Computed values

Ba2TiRuO6 (Fm-3m) by MACE-MPA-0 (machine-learned potential) => bulk elastic modulus 168 GPa
cubic Ac (Fm-3m) by CHGNet 0.3.0 (machine-learned potential) => bulk elastic modulus 25 GPa
tetragonal ScPb2AsO6 (P4/mmm) by MACE-MPA-0 (machine-learned potential) => bulk elastic modulus 136 GPa
B2 NiAl (Pm-3m) by PBE => bulk elastic modulus 161 GPa; vs lab value: bulk modulus 158 GPa
BaSr2Ti3O9 (P-3m1) by MACE-MPA-0 (machine-learned potential) => bulk elastic modulus 174 GPa
InB3N4 (P-43m) by PBE => bulk elastic modulus 260 GPa
Cu by PBEsol => bulk elastic modulus 170 GPa; vs lab value: bulk modulus 137 GPa
cubic Te (Pm-3m) by RPBE+D3 => bulk elastic modulus 53 GPa; vs lab value: Te (P3121): bulk modulus 23 GPa (298 K, isothermal)
Ru by r2SCAN => bulk elastic modulus 341 GPa; vs lab value: bulk modulus 327.1 GPa
tetragonal cadmium mercury sulfide CdHgS2 (P-4m2) by LDA => bulk elastic modulus 65 GPa
hexagonal Mg4AsCl5 (P-62m) by SevenNet-l3i5 (machine-learned potential) => bulk elastic modulus 37 GPa
cubic Cs2ClBr (Fm-3m) by PBEsol => bulk elastic modulus 17 GPa
rhombohedral hafnium niobium nitride Hf3Nb2N5 (R-3m) by PET-OMat-S (machine-learned potential) => bulk elastic modulus 262 GPa
hexagonal Pb3Si3N8 (P-6) by MACE-MPA-0 (machine-learned potential) => bulk elastic modulus 65 GPa
rhombohedral iron aluminum oxide Fe3AlO6 (R3) by PET-OMat-S (machine-learned potential) => bulk elastic modulus 197 GPa
orthorhombic TiSnSi2O8 (Immm) by PBE => bulk elastic modulus 220 GPa
rhombohedral cobalt palladium silicide Co3PdSi4 (R3) by GFN1-xTB (tight binding) => bulk elastic modulus 163 GPa
rhombohedral lead cadmium iodide PbCdI4 (R-3m) by PBE+D3(BJ) => bulk elastic modulus 15 GPa
hexagonal intermetallic CoRu (P63/mmc) by BLYP => bulk elastic modulus 222 GPa
cubic diamond (C) by CHGNet 0.3.0 (machine-learned potential) => bulk elastic modulus 318 GPa; vs lab value: bulk modulus 442 GPa (cubic, 298 K)
In2TeSe (R3m) by rev-vdW-DF2 => bulk elastic modulus 24 GPa
Cd2TeS (P4/mmm) by PBE => bulk elastic modulus 57 GPa
fcc Co by PET-OMat-S (machine-learned potential) => bulk elastic modulus 169 GPa; vs lab value: bulk modulus 187 GPa (fcc)
tetragonal Zr5C2N3 (I4/mmm) by MACE-MPA-0 (machine-learned potential) => bulk elastic modulus 256 GPa